Calculated properties

Task: estimate the PBE result for wurtzite aluminum monophosphide.
Answer: VRH shear modulus G 45.30 GPa, polycrystalline Young's modulus (Hill) 114.9 GPa, stiffness matrix element C11 149.3 GPa, stiffness matrix element C12 56.28 GPa, stiffness matrix element C13 41.29 GPa and stiffness matrix element C33 168.1 GPa

Task: estimate the PBE result for a neutral vacancy on the Se sublattice in trigonal HfSSe in P-3m1 (24-atom cell, chemical potentials of the pure elements) (remark: doubtful: it includes the strain energy of another functional's geometry).
Answer: formation enthalpy 3.4 eV

Q: What does HSE06 give for triclinic MnSb2F12 in P-1?
A: The maximum local spin moment is 4.282 μB.

Task: estimate the PET-OMAD-S (machine-learned potential) result for orthorhombic Ca2In in Pnma.
Answer: formation energy from the elements -0.4 eV per atom

Q: What does r²SCAN give for a neutral Zn vacancy (site 6 of 7) in ZnS in Cm (42-atom cell) (remark: doubtful: the moment doesn't fit the electron count, so bands are partly filled on this k-mesh)?
A: The calculated max. energy gap near EF is 2.526 eV and the calculated occupied-unoccupied gap is 0.000 eV.
In the lab, undoped ZnS (phase not stated) shows a band gap of 3.7 eV (bulk).

Task: estimate the PBE+D3(BJ) result for a neutral Se vacancy (site 2 of 3) in Ga4TeSe3 in P3m1 (32-atom cell, from the pure elements) (remark: doubtful).
Answer: formation enthalpy 3.1 eV

Q: What does r²SCAN give for the (001) surface of ReSTe in F-43m (15.2 Å film)?
A: The work function is 4.8 eV.

Q: What does r²SCAN give for a (0001)-oriented C40 vanadium disilicide surface (d_slab = 10.5 Å)?
A: The D(E) averaged from about 0.2 eV below to about 0.2 eV above EF is 0.413 states/eV per atom, the degree of spin polarisation around EF is -11.08 % and the maximum local spin moment is 1.376 μB.

Q: What does PBEsol give for a (010)-oriented monoclinic HfSnO4 surface in P21/m (d_slab = 5.2 Å)?
A: The VBM depth below vacuum is 6.0 eV.

Q: What does MS2 give for a (11-20)-oriented wurtzite aluminium antimonide surface (d_slab = 10.9 Å) (remark: doubtful: it includes the strain energy of another functional's geometry)?
A: The surface formation energy is 0.6 J/m^2.

Task: estimate the r²SCAN result for a Cl atom occupying a B lattice site in AlB2-type zirconium boride (sublattice concentration 1/16).
Answer: D(E) averaged from about 0.4 eV below to about 0.4 eV above EF 0.199 states/eV per atom

Q: What does r2SCAN+rVV10 give for a sheet of 4H-SnS2 in P63mc (1 layer)?
A: The electron affinity is 5.2 eV.
Experiment gives SnS2 (P-3m1) an electron affinity of 4.16 eV (single crystal, 300 K, slight surface contamination, possible band bending, XPS and IPES).

Task: estimate the PET-OMAD-S (machine-learned potential) result for trigonal PdAuCuSn2 in P3m1.
Answer: softest optical mode frequency at q = 0 (negative if unstable) 23.55 cm-1

Task: estimate the vdW-DF-cx result for Cr23C6-type Co23B6.
Answer: D(E) averaged from about 0.4 eV below to about 0.4 eV above EF 1.148 states/eV per atom, degree of spin polarisation around EF -53.76 % and maximum local spin moment 1.862 μB

Task: estimate the PBE result for a (110)-oriented gamma-titanium monoaluminide surface in P4/mmm (d_slab = 14.0 Å).
Answer: D(E) averaged from about 0.2 eV below to about 0.2 eV above EF 0.990 states/eV per atom

Q: What does optB88-vdW give for Te in Cmmm?
A: The volume per atom is 34 A^3/atom.
When Te (P3121) is measured, the volume is 33.99 Å³/atom (diffraction).

Task: estimate the r2SCAN+rVV10 result for Hf3TiS5Se3 in P3m1.
Answer: calculated max. energy gap near EF 0.336 eV and calculated occupied-unoccupied gap 0.336 eV

Q: What does PET-OMAD-S (machine-learned potential) give for an Ag atom occupying a Pb lattice site in cubic La4Pb3 in I-43d (sublattice concentration 1/12)?
A: The ΔE_sub is 0.6 eV.

Q: What does LDA give for Cs2Cd2I5Br in I4/mmm?
A: The volume per atom is 39 A^3/atom.

Q: What does PBEsol give for hexagonal Ca3Ag3As2P in P-62c?
A: The energy relative to the composition-weighted average of CaAgP and CaAgAs in their P-62m forms is 1.196 meV per atom.

Q: What does PW91 give for tetragonal Lu2Si4TaNbO16 in P-4m2?
A: The CBM effective mass is 1.94 m_0.

Task: estimate the PBEsol+U result for rhombohedral MgZnO2 in R-3m.
Answer: calculated smallest direct gap 3.275 eV
In the lab, MgZnO2 (alloy, P63mc) shows a band gap of 4.5 eV (film).

Task: estimate the PBE result for VMoH in Cm.
Answer: unit-cell parameter a 4.467 angstrom, cell parameter along the b axis 3.151 angstrom, lattice parameter c 4.514 angstrom, D_calc 7.729 g/cm^3, average nearest-neighbor distance 1.797 angstrom and lattice parameter β (conventional cell) 90.07 degrees

Task: estimate the r²SCAN result for a two-dimensional crystal of PdNb2S6.
Answer: work function 5.7 eV

Q: What does PBEsol give for tetragonal Mg2HfTiO6 in P4mm?
A: The formation energy from the elements is -2.9 eV per atom.

Task: estimate the r²SCAN result for a Sn atom occupying a Ta lattice site in trigonal TiTaNbC3 in P3m1 (sublattice concentration 1/4).
Answer: D(E) averaged from about 0.4 eV below to about 0.4 eV above EF 0.294 states/eV per atom

Task: estimate the PBEsol result for a (110)-oriented rock-salt sodium iodide surface (d_slab = 9.0 Å).
Answer: average nearest-neighbor distance 3.090 angstrom, height difference between the highest and lowest nuclei in the film 7.009 angstrom and min. internuclear distance 3.066 angstrom

Q: What does r2SCAN+D3(BJ)-ATM give for a two-dimensional crystal of rhombohedral Ga2TeSe in R3m (4L)?
A: The calculated smallest direct gap is 0.668 eV.
In experiments on GaTe0.5Se0.5 (alloy, monoclinic, C2/m), the band gap is 1.8 eV (nanostructure, photoluminescence).

Q: What does PBE give for cubic dipotassium hexabromoplatinate?
A: The unit-cell parameter a is 10.54 angstrom, the D_calc is 4.273 g/cm^3, the average nearest-neighbor distance is 2.774 angstrom and the min. internuclear distance is 2.502 angstrom.
Experiment gives it a = 10.293 Å (K2PtCl6 type) and a density of 4.66 g/cm³ (297 K).

Q: What does PET-MAD-S 1.6 (machine-learned potential) give for tetragonal Ga4AlN5 in I-4 (remark: without LO-TO splitting)?
A: The maximum zone-center phonon frequency (no LO-TO splitting) is 709 cm-1.

Task: estimate the HSEsol result for a neutral Rh vacancy in Rh2O3 in R-3c (40-atom cell) (remark: doubtful).
Answer: calculated max. energy gap near EF 1.073 eV
When undoped Rh2O3 (I, R-3c) is measured, the band gap is 1.4 eV.

Task: estimate the SevenNet-l3i5 (machine-learned potential) result for trigonal Ag8O3F in P-3m1.
Answer: formation energy from the elements -0.2 eV per atom